## orthorhombic SrPd5Ge3 in Cmcm, No. 63
r2SCAN results
volume: 18 Å³ per atom

## WRe3O8 in P2
r2SCAN results
density: 11.46 g/cm³
cohesive energy: 6.20 eV/atom
states at Fermi level: 0.17 per eV per atom

## monoclinic RbFeIBr2 in Cm, No. 8
r2SCAN results
energy of formation: -1.1 eV per atom

## monoclinic MnO(OH) in P2_1, No. 4
r2SCAN results
volume: 8 Å³ per atom
measured: MnO(OH) (Pnma): volume = 8.72 Å³/atom (diffraction)

## Rb7Ba2Ni in C2/m
r2SCAN results
computed band gap: 0.0 eV

## orthorhombic K2NiAs2 in Cmcm, No. 63
HSE06 results
computed least direct gap: 1.97 eV

## triclinic Sr2Sb2O2S3 in P-1, No. 2
DD-r2SCANH with spin-orbit coupling results
excess of the least direct gap over the band gap by DD-r2SCANH: 0.21 eV

## antifluorite Sr2Si
HSE06 results
computed band gap: 0.8 eV

## tetragonal KVN2 in I-42d, No. 122
r2SCAN, harmonic results
lowest optical phonon at Γ (negative if imaginary) by r2SCAN: 68 cm⁻¹
highest phonon at Γ without the LO shift by r2SCAN: 1031 cm⁻¹
lowest phonon among the waves that double the cell (negative if imaginary) by r2SCAN: -34 cm⁻¹
most imaginary phonon (negative, or 0 if there is none) by r2SCAN: -34 cm⁻¹
top of the phonon spectrum by r2SCAN: 1037 cm⁻¹

## monoclinic CoSc4Cl5 in C2/m, No. 12
HSE06 results
computed least direct gap: 1.04 eV

## orthorhombic UMnC2 in Pnma, No. 62
the learned potential PET-OMATPES, at its own relaxed structure and not DFT's results
volume in a learned potential, at its own relaxed structure: 11.83 Å³ per atom
formation energy in a learned potential, at its own relaxed structures: -0.220 eV per atom
energy above rivals in a learned potential, at its own relaxed structures: 25 meV per atom

## monoclinic LiMnO2 in P2_1/m, No. 11
r2SCAN+U+rVV10 results
computed least direct gap: 2.00 eV

## cubic MgGeF6 in Fm-3m, No. 225
r2SCAN results
computed band gap: 6.9 eV

## orthorhombic BaMgSi in Pnma, No. 62
HISS results
computed band gap by HISS: 0.41 eV
computed excess of the least direct gap over the band gap by HISS: 0.00 eV

## orthorhombic NaSeCN in Pnma, No. 62
PBE results
volume: 22 Å³ per atom

## orthorhombic Cs2RbCl3 in Immm, No. 71
r2SCAN+rVV10 results
volume: 39 Å³ per atom

## TaOsIr2 in P4/mmm
PBE results
volume: 15 Å³ per atom

## tetragonal ordered Mg0.5Zn0.5Se in I-42d, No. 122
r2SCANh results
energy of formation: -1.2 eV per atom

## hexagonal Y6NiSi2 in P-62m, No. 189
r2SCAN results
largest atomic moment: 0.26 μB
magnetisation: 0.14 T
size of the spin polarisation at Fermi level: 83 %
lead of parallel spins over the best other order: 82 meV per magnetic atom

## LaCu4P3 in P4/nmm
r2SCAN results
energy of formation: -0.6 eV per atom

## monoclinic LiFeTiO4 in Cm, No. 8
r2SCAN+U results
energy of formation: -2.5 eV per atom

## tetragonal Al4SiP2S in I-42m, No. 121
HSE06+D3 results
volume: 20 Å³ per atom

## orthorhombic Rb3Au2Br in Cmmm, No. 65
r2SCAN results
computed least direct gap: 0.69 eV

## trigonal YBiTe3 in P3m1, No. 156
rev-vdW-DF2 results
energy of formation: -0.8 eV per atom